DFT results

r²SCAN run on Sc2Co3Si (P6_3/mmc) finished: cell volume per atom = 13.3 Å³ per atom [observed: volume 13.96 Å³/atom (diffraction)]
HSE06+D3(BJ) run on C5P4 (R3c) finished: cell volume per atom = 20.4 Å³ per atom